DFT results

- KAsO₃ (space group R3̄, No. 148): PBEsol volume 13.3 Å³/atom; vs expt.: KAsO3 (P21/c): volume 17.18 Å³/atom (100 K, diffraction)
- SnGeSi4 (space group P3m1), at 8 GPa: TM volume 20.6 Å³/atom
- AlNi₅ (space group Cmmm, No. 65), under uniaxial strain of -4.5% in the [001] direction: HSE06 (remark: doubtful) volume 11.1 Å³/atom
- B20 RuGe (space group P2₁3, No. 198), under biaxial strain of +2.25% in the (111) plane: PET-OMat-S (machine-learned potential) volume 15.1 Å³/atom
- Mn₃Ti₂Y (space group P4/mmm, No. 123): PBEsol volume 14.8 Å³/atom
- SnSi₇ (space group R3m, No. 160), under biaxial strain of -3% in the (0001) plane: r2SCAN volume 20.8 Å³/atom
- PtIrNb₆ (space group Pm3̄, No. 200): PBEsol volume 16.7 Å³/atom
- ZrBaN₂ (space group P4/nmm, No. 129), pressure: 16 GPa: r2SCAN volume 16.2 Å³/atom
- Zr2Si (space group I4/mcm): r2SCAN volume 19.4 Å³/atom; vs expt.: volume 19.39 Å³/atom (diffraction)
- CdCaBaP₂ (space group Cmc2₁, No. 36): r2SCAN volume 26.6 Å³/atom
- La3ZnCd (space group Cmcm): WC volume 28.4 Å³/atom
- wurtzite ZnS: r2SCAN volume 19.6 Å³/atom; vs expt.: volume 19.81 Å³/atom (diffraction)